DFT results

Q: What does DFT-LDA give for HfPtS$_4$ in P2/m (-3% uniaxial strain along [001])?
A: The electron effective mass m* is 0.43 mₑ.

Task: estimate the DFT (PBE) result for BaSrZr$_2$O$_6$ in P4/mmm (-0.75% biaxial strain in the (001) plane).
Answer: electron effective mass m* 0.49 mₑ

Task: estimate the PET-OMAD-S (machine-learned potential) result for Si$_5$Ge$_2$Sn$_3$ in R3m.
Answer: VRH shear modulus G 21.40 GPa, Hill Young's modulus E$_H$ 57.65 GPa, c$_{11}$ 94.48 GPa, c$_{12}$ 43.79 GPa, c$_{13}$ 43.26 GPa and c$_{33}$ 117.1 GPa

Task: estimate the MACE-MPA-0 (machine-learned potential) result for PbSi$_3$Ge$_4$ in P3m1 (-3% biaxial strain in the (0001) plane).
Answer: strain energy 15.25 meV/atom and ⟨σ$_∥$⟩ (tension positive) -3.426 GPa

Q: What does DFT (PBEsol) give for Fe$_2$SnSi in P$\bar{6}$m2 (at 9 GPa)?
A: The calculated electronic band gap is 0.00 eV.

Task: estimate the optB88-vdW result for Ge2Sn2S3Se in Pm (at 2 GPa).
Answer: calculated electronic band gap 0.45 eV

Q: What does DFT (PBE) give for Al$_5$P$_3$As$_2$ in R3m?
A: The enthalpy of formation is -0.56 eV per atom.

In experiments on CoTi (Pm-3m), the shear modulus is 54 GPa, the Young's modulus is 143 GPa and the C11 is 203 GPa (rectangular parallelepiped resonance).
Task: estimate the DFT (PBEsol) result for B2 CoTi in Pm-3m (remark: doubtful).
Answer: N(E) within ~0.2 eV of E$_F$ 1.006 states/eV per atom, spin polarization around the Fermi energy 22.11 %, VRH shear modulus G 59.93 GPa, Hill Young's modulus E$_H$ 161.9 GPa and c$_{11}$ 245.2 GPa

In experiments on ScB2 (P6/mmm), a = 3.146, c = 3.517 Å (AlB2 type) and the density is 3.642 g/cm³ (AlB2 type).
Q: What does DFT (PBEsol) give for AlB2-type ScB$_2$ in P6/mmm?
A: The lattice parameter a is 3.129 Å, the lattice constant c is 3.488 Å, the crystal density is 3.739 g cm⁻³ and the mean distance to the closest neighbouring atom is 2.041 Å.

When unstrained NbO (Pm-3m) is measured, the volume is 12.44 Å³/atom (diffraction).
Task: estimate the DFT (PBEsol) result for NbO in Pm$\bar{3}$m (-2% biaxial strain in the (001) plane).
Answer: mean atomic volume 11.9 Å³ per atom

Q: What does DFT (PBEsol) give for CsKH$_2$F$_4$ in I422 (+2.4% biaxial strain in the (001) plane)?
A: The strain energy is 1.871 meV/atom and the ⟨σ$_∥$⟩ (tension positive) is 1.114 GPa.

Q: What does r2SCAN meta-GGA give for TaSnS2 in P63/mmc (+1% biaxial strain in the (0001) plane)?
A: The N(E) within ~0.2 eV of E$_F$ is 0.286 states/eV per atom, the strain energy is 2.598 meV/atom and the ⟨σ$_∥$⟩ (tension positive) is 1.959 GPa.

Q: What does PET-OMAD-S (machine-learned potential) give for Mg$_5$Se$_4$Te in I$\bar{4}$m2?
A: The softest optical mode frequency at q = 0 (negative if unstable) is 38.99 cm^-1.

Task: estimate the PET-OMat-S (machine-learned potential) result for hexagonal WSi$_2$ (-1.2% biaxial strain in the (0001) plane).
Answer: strain energy 4.516 meV/atom and ⟨σ$_∥$⟩ (tension positive) -4.538 GPa

Task: estimate the PET-MAD-S 1.6 (machine-learned potential) result for Cd$_2$Bi$_2$O$_7$ in C2/m.
Answer: VRH shear modulus G 22.36 GPa, Hill Young's modulus E$_H$ 60.26 GPa, Hill-averaged Poisson ratio 0.347, longitudinal sound velocity v$_l$ (polycrystalline) 3.731 km s⁻¹, transverse sound velocity v$_t$ of the polycrystalline aggregate 1.805 km s⁻¹ and elastic Debye temperature θ$_D$ 236.8 K

Task: estimate the DFT-LDA result for V₂SSeTe₂ in P3m1, No. 156.
Answer: N(E) within ~0.2 eV of E$_F$ 0.760 states/eV per atom, spin polarization around the Fermi energy -30.45 % and maximum atom-resolved spin moment 0.958 μ_B

Task: estimate the vdW-DF-cx result for HfTaTi$_2$Si$_4$ in Pmm2 (at 6 GPa).
Answer: N(E) within ~0.2 eV of E$_F$ 0.542 states/eV per atom

Task: estimate the MACE-MPA-0 (machine-learned potential) result for Co3Fe in Pm-3m.
Answer: mean atomic volume 11.3 Å³ per atom

Task: estimate the rev-vdW-DF2 result for CdBrI in P3m1.
Answer: mean atomic volume 32.6 Å³ per atom

Q: What does r2SCAN meta-GGA give for HfZrO$_4$ in Pc?
A: The mean atomic volume is 11.7 Å³ per atom.

Task: estimate the DFT (PBE) result for InGaSb2 in P3m1.
Answer: softest optical mode frequency at q = 0 (negative if unstable) 32.80 cm^-1

Q: What does GFN1-xTB (tight binding) give for MoSeS in P$\bar{3}$m1 (remark: doubtful: it relaxed to a cell whose proportions differ from the given one's by over 8%)?
A: The mean atomic volume is 19.0 Å³ per atom.

Q: What does DFT (PBE) give for TiZr$_2$TaSi$_4$ in Pmm2 (+0.8% uniaxial strain along [010])?
A: The lattice parameter a is 3.740 Å, the b lattice parameter is 7.663 Å, the lattice constant c is 4.660 Å, the crystal density is 6.510 g cm⁻³, the mean distance to the closest neighbouring atom is 2.642 Å and the minimum first-shell distance around Si is 2.593 Å.

Q: What does DFT (PBE) give for Cd$_2$SSe in R3m (+1% biaxial strain in the (0001) plane)?
A: The directionally averaged hole effective mass (harmonic mean) is 0.229 mₑ, the strain energy is 1.183 meV/atom and the ⟨σ$_∥$⟩ (tension positive) is 0.833 GPa.

Q: What does MACE-MPA-0+D3(BJ) (machine-learned potential) give for Sn$_2$Ge$_3$SiN$_8$ in C2 (+2.4% biaxial strain in the (001) plane)?
A: The mean atomic volume is 12.7 Å³ per atom.

Q: What does DFT-LDA give for La2AlRuO6 in P4/mmm (at 3 GPa)?
A: The lattice parameter a is 3.808 Å, the lattice constant c is 7.600 Å, the crystal density is 7.560 g cm⁻³, the mean distance to the closest neighbouring atom is 2.033 Å, the minimum first-shell distance around Al is 1.819 Å and the distance from aluminum to the furthest atom in its first coordination sphere is 1.904 Å.

Task: estimate the DFT-LDA result for AsGa2AlSb4 in P-4m2.
Answer: mean atomic volume 29.4 Å³ per atom

Q: What does PET-MAD-S 1.6 (machine-learned potential) give for ZrO2 in Pca21 (+1% biaxial strain in the (001) plane)?
A: The strain energy is 3.047 meV/atom and the ⟨σ$_∥$⟩ (tension positive) is 4.168 GPa.

Q: What does WC give for WGeSi in Cmcm (-0.8% uniaxial strain along [100])?
A: The calculated electronic band gap is 0.00 eV.

Task: estimate the PET-OMat-S (machine-learned potential) result for Rb$_4$ZrSe$_4$ in P$\bar{4}$3m (-2% biaxial strain in the (110) plane).
Answer: strain energy 2.472 meV/atom and ⟨σ$_∥$⟩ (tension positive) -0.512 GPa

Q: What does r2SCAN+D3(BJ) give for HfSnSe$_2$Te$_2$ in Pm (+2.4% biaxial strain in the (100) plane, other dimensions held) (remark: doubtful)?
A: The N(E) within ~0.2 eV of E$_F$ is 0.237 states/eV per atom.

Task: estimate the DFT (PBEsol) result for Cd$_2$Zn$_3$S$_4$Se in R3m (on the lattice of Mg2Zn3S4Se).
Answer: mean distance to the closest neighbouring atom 2.338 Å and Cd-site bond length averaged over the 4 nearest neighbours 2.475 Å